First-principles data

With PBE, we obtain for CsCl-type MnHg a lattice constant a of 3.302 Å. When it is measured, a = 3.318 Å (B2, powder, 297 K, 52.4 at.% Mn by analysis, X-ray diffraction).
With r²SCAN, we obtain for a Pb_In center (site 2 of 3) in InAlPAs (space group Pm, no. 6) (substituted fraction x = 1/6) a lattice constant a of 7.085 Å, a lattice constant b of 4.108 Å, a lattice constant c of 10.13 Å, a mean distance from the doped site to its 4 nearest neighbours of 2.717 Å and a change in volume per atom of 1.672 %.
With PBE, we obtain for a nanosheet of ZnGeO₂ a lattice constant a of 3.849 Å, a mean distance to the nearest neighbour of 2.025 Å, a height between the outermost atoms of 1.436 Å and a mean distance from Ge to its 4 nearest neighbours of 2.149 Å.
Calculations on HfTa₂NbC₄ (space group I4/mmm, no. 139) with PBEsol yield a lattice constant a of 4.480 Å and a lattice constant c of 8.956 Å.
Calculations on TeMoO₆ (space group P4mm, no. 99) with PBE yield a lattice constant a of 5.370 Å, a lattice constant c of 3.888 Å, a density of 4.733 g/cm³, a mean distance to the nearest neighbour of 1.862 Å and a mean distance from Te to its 5 nearest neighbours of 1.919 Å.
With PBEsol, we obtain for Cu4OSe (space group P-43m) a lattice constant a of 4.661 Å, a density of 5.727 g/cm³, a mean distance to the nearest neighbour of 1.891 Å and a mean distance from Se to its 4 nearest neighbours of 2.209 Å.
With PBE+D3(BJ), we obtain for As₄P (space group Cm, no. 8) a lattice constant a of 13.42 Å, a lattice constant b of 3.727 Å and a lattice constant c of 9.185 Å.
With PBEsol, we obtain for arsenopyrite-type RuSbS a lattice constant a of 6.177 Å, a lattice constant b of 6.108 Å, a lattice constant c of 6.185 Å, a density of 7.815 g/cm³, a mean distance to the nearest neighbour of 2.402 Å and a β of the conventional cell of 111.8 °. Measurements on it find a density of 7.76 g/cm³ (arsenopyrite type, 298 K, X-ray density).
Calculations on BiSbTe₃ (space group P-1, no. 2) with PBE+D3(BJ) yield a lattice constant a of 4.322 Å, a lattice constant b of 7.497 Å and a lattice constant c of 10.46 Å.
With PBEsol, we obtain for Li₃Mg₃Ag₂ (space group Amm2, no. 38) a lattice constant a of 4.808 Å, a lattice constant b of 5.898 Å and a lattice constant c of 10.17 Å.
Calculations on C substituting for N (next to 6 Hf) in Hf3InN4 (space group Pm-3m) (1 in 16) with PBE yield a lattice constant a of 4.614 Å, a mean distance from the doped site to its 6 nearest neighbours of 2.272 Å and a change in volume per atom of 0.472 %.
With PBE+D3(BJ), we obtain for YNbSe₄ (space group P2/m, no. 10) a lattice constant a of 5.875 Å, a lattice constant b of 3.694 Å, a lattice constant c of 6.665 Å, a density of 5.715 g/cm³, a mean distance to the nearest neighbour of 2.625 Å and a β of the conventional cell of 91.06 °.
Calculations on In₇Sb₇S₇P₂Te₁₂ (space group R3, no. 146) (two widely spaced dopants) with r²SCAN+D3(BJ) yield a lattice constant a of 10.71 Å, a lattice constant c of 29.46 Å and a shortest distance between the two P atoms of 7.098 Å.
Calculations on HfZrGe2O8 (space group I-4m2) with PBEsol yield a lattice constant a of 6.703 Å and a lattice constant c of 6.277 Å.
Calculations on Ni substituting for Cu in lautite (CuAsS) (space group Pnma) (1 in 8) with PBE yield a lattice constant a of 11.39 Å, a lattice constant b of 3.808 Å, a lattice constant c of 5.444 Å, a mean distance from the doped site to its 4 nearest neighbours of 2.231 Å and a change in volume per atom of -1.112 %.
With PBEsol, we obtain for an Al_Ge center (site 5 of 5) in Ge₅S₂Te₃ (space group Cm, no. 8) (doped with 20% aluminum) (remark: doubtful) a lattice constant a of 7.081 Å, a lattice constant b of 3.964 Å, a lattice constant c of 16.40 Å and a change in volume per atom of -2.677 %.
Calculations on a C_N center (site 2 of 3) in Sc₃InN₄ (space group P4/mmm, no. 123) (-2.4% (001) epitaxial strain, dopant fraction 1/16) with PBE yield a lattice constant a of 4.462 Å, a lattice constant c of 4.675 Å, a mean distance from the doped site to its 6 nearest neighbours of 2.264 Å and a change in volume per atom of 0.500 %.
Calculations on a sheet of HfSSe with LDA yield a lattice constant a of 3.617 Å and a height between the outermost atoms of 2.999 Å.
With r²SCAN, we obtain for an As_S center in Zn₃SSe₂ (space group P3m1, no. 156) (substituted fraction x = 1/4) a lattice constant a of 3.959 Å, a lattice constant c of 9.672 Å, a mean distance from the doped site to its 4 nearest neighbours of 2.403 Å and a change in volume per atom of 1.076 %.
Calculations on a N_C center in SnSiC₂ (space group P-4m2, no. 115) (doped with 12.5% nitrogen) with PBEsol yield a lattice constant a of 3.284 Å, a lattice constant c of 4.755 Å, a mean distance from the doped site to its 4 nearest neighbours of 2.063 Å and a change in volume per atom of -0.491 %.
Calculations on Si substituting for Ga in GaAlN2 (space group Pmn21) (1 in 8) with PBEsol yield a lattice constant a of 3.144 Å, a lattice constant b of 5.433 Å, a lattice constant c of 5.109 Å, a mean distance from the doped site to its 4 nearest neighbours of 1.784 Å and a change in volume per atom of -0.009 %.
With r²SCAN, we obtain for full-Heusler LiPd₂Ge a lattice constant a of 6.028 Å. Measurements on LiPd2Ge (Fm-3m) find a = 6.008 Å (Heusler L21, 300 K, powder XRD).
With PBE, we obtain for Na2CO3 (space group C2/m) a lattice constant a of 8.959 Å, a lattice constant b of 5.339 Å, a lattice constant c of 6.144 Å, a density of 2.450 g/cm³, a mean distance to the nearest neighbour of 1.692 Å and a β of the conventional cell of 102.2 °. In experiments on it, a = 8.905, b = 5.237, c = 6.045 Å (on the paper's own axes) and the density is 2.53 g/cm³ (printed as specific gravity).
Calculations on Zr₂Ti₃N₅ (space group C2/m, no. 12) with PBEsol yield a lattice constant a of 9.725 Å, a lattice constant b of 4.379 Å, a lattice constant c of 6.878 Å, a density of 6.336 g/cm³, a mean distance to the nearest neighbour of 2.123 Å and a β of the conventional cell of 134.9 °.
Calculations on GeSi2N4 (space group Pm) with PBEsol yield a lattice constant a of 7.742 Å, a lattice constant b of 2.967 Å, a lattice constant c of 7.771 Å and a β of the conventional cell of 119.7 °.
With r²SCAN, we obtain for a Sb_Zn center (site 2 of 5) in Zn₅STe₄ (space group R3m, no. 160) (substituted fraction x = 1/20) a lattice constant a of 4.267 Å, a lattice constant c of 51.85 Å, a mean distance from the doped site to its 4 nearest neighbours of 2.886 Å and a change in volume per atom of 2.005 %.
With PBE, we obtain for CoNiSi₂As₂ (space group R3m, no. 160) a lattice constant a of 4.082 Å and a lattice constant c of 18.54 Å.
Calculations on Ru₂NiAl₃ (space group Cmmm, no. 65) with PBEsol yield a lattice constant a of 4.107 Å, a lattice constant b of 12.35 Å, a lattice constant c of 3.024 Å, a density of 7.399 g/cm³, a mean distance to the nearest neighbour of 2.524 Å and a shortest distance between two atoms of 2.498 Å.
Calculations on zeta′-Ag₂Ga with PBE yield a lattice constant a of 7.805 Å, a lattice constant c of 2.948 Å, a density of 9.142 g/cm³, a mean distance to the nearest neighbour of 2.762 Å and a shortest distance between two atoms of 2.719 Å.
With r²SCAN, we obtain for a Cd_Zn center in defect chalcopyrite ZnGa₂S₄ (substituted fraction x = 1/5) a lattice constant a of 5.354 Å, a lattice constant c of 10.39 Å, a mean distance from the doped site to its 4 nearest neighbours of 2.522 Å and a change in volume per atom of 1.780 %.
Calculations on Bi substituting for Sn in TaSnSe4 (space group P2/m) (1 in 4) with PBE+D3(BJ) yield a lattice constant a of 5.882 Å, a lattice constant b of 3.659 Å, a lattice constant c of 6.817 Å, a mean distance from the doped site to its 6 nearest neighbours of 2.862 Å and a change in volume per atom of 1.140 %.
Calculations on a Mn_Cu center (site 2 of 4) in Au₃Ag₂Cu₇ (space group P-4m2, no. 115) (doped with 14.3% manganese) with PBEsol yield a lattice constant a of 3.804 Å, a lattice constant c of 11.58 Å, a mean distance from the doped site to its 12 nearest neighbours of 2.747 Å and a change in volume per atom of 1.827 %.